DFT results

When hexagonal WO3 in P6/mmm, hexagonal is calculated with B3LYP, the calculated Eg is 2.12 eV. When WO3 (hexagonal, P6/mmm) is measured, the band gap is 2.74 eV (nanostructure, UV-vis diffuse reflectance).
When B2 CoFe is calculated with PBEsol, the calculated Eg is 0.00 eV. When CoFe (phase not stated) is measured, the band gap is 0 eV (metallic, no gap).
When a sheet of ZrSnS4 in P2/m (2 layers) is calculated with HSE03, the calculated Eg is 0.83 eV.
When a two-dimensional structure of Sb2Se3 in Pnma, orthorhombic (1L nanosheet) is calculated with r²SCAN0, the calculated Eg is 2.10 eV. Measurements on bulk Sb2Se3 (Pnma) find a band gap of 1.2 eV (300 K).
We ran MS2 on ScIn3O6 in R3, rhombohedral and found that its calculated Eg is 2.37 eV.
We ran PBE on Ru2HgSi in P4/mmm, tetragonal and found that its calculated Eg is 0.00 eV.
When a (100)-oriented PdNi3 surface in Pmmn, orthorhombic (8.3 Å thick film) is calculated with LDA, the calculated Eg is 0.00 eV.
We ran HSE06 on a (110)-oriented thortveitite-type Mg2As2O7 surface (10.3 Å thick film) (remark: doubtful: the cells may differ in a second way, such as a distortion that only some of them made, so their differences needn't come from the stated change) and found that its calculated Eg is 4.97 eV.
When InAlO3 in R3c is calculated with PBEsol, the calculated Eg is 2.40 eV.
We ran PBE+D3(BJ) on In4GaSb4P in Imm2, orthorhombic and found that its calculated Eg is 0.00 eV.
We ran HSE06@PBE on a (10-10)-oriented wurtzite BP surface (11.0 Å thick film) and found that its calculated Eg is 1.27 eV. Experimentally, bulk BP (F-43m) has a band gap of 2.0 eV (298 K).
We ran PBEsol on a (010)-oriented Si3GeSn2 surface in Imm2, orthorhombic (d_slab = 8.3 Å, hydrogen termination) and found that its calculated Eg is 0.64 eV.
We ran PBE on InBNP in P3m1, trigonal and found that its calculated Eg is 0.00 eV.
When a (100)-oriented film of InBi (thickness t ≈ 7 Å) is calculated with PBEsol, the calculated Eg is 0.00 eV.
We ran rev-vdW-DF2 on VOCl in Pmmn, orthorhombic and found that its calculated Eg is 0.00 eV. Experiment gives it a band gap of 2.0 eV (orthorhombic layered oxyhalide (FeOCl type), optical absorption).
When Pb4Sn2S4TeSe in Amm2, orthorhombic is calculated with PBEsol0, the calculated Eg is 1.88 eV.
When a (10-10)-oriented 2H-GaAs surface (14.0 Å thick film) is calculated with r²SCAN, the calculated Eg is 1.26 eV. As measured, bulk GaAs (F-43m) has a band gap of 1.42 eV (300 K).
We ran HSE06@PBE on LiCaN in Pnma, orthorhombic and found that its calculated Eg is 2.45 eV.
We ran HSE06 on a two-dimensional structure of Sn4S3O and found that its calculated Eg is 2.23 eV.
We ran HSE06 on a (11-20)-oriented LiCuClBr surface in P3m1, trigonal (15.5 Å thick film) and found that its calculated Eg is 3.59 eV.
When HfZrS4 in P2/m, monoclinic is calculated with HSEsol, the calculated Eg is 1.40 eV.
When CdZn2S2Se in F222 is calculated with HSE06@PBE, the calculated Eg is 2.18 eV.
We ran GLLB-SC on Ga3PAs2 in P3m1, trigonal and found that its calculated Eg is 1.53 eV.
When a (10-10)-oriented GaNbC2 surface in P6_3mc, hexagonal (11.9 Å thick film) is calculated with PBEsol, the calculated Eg is 0.29 eV.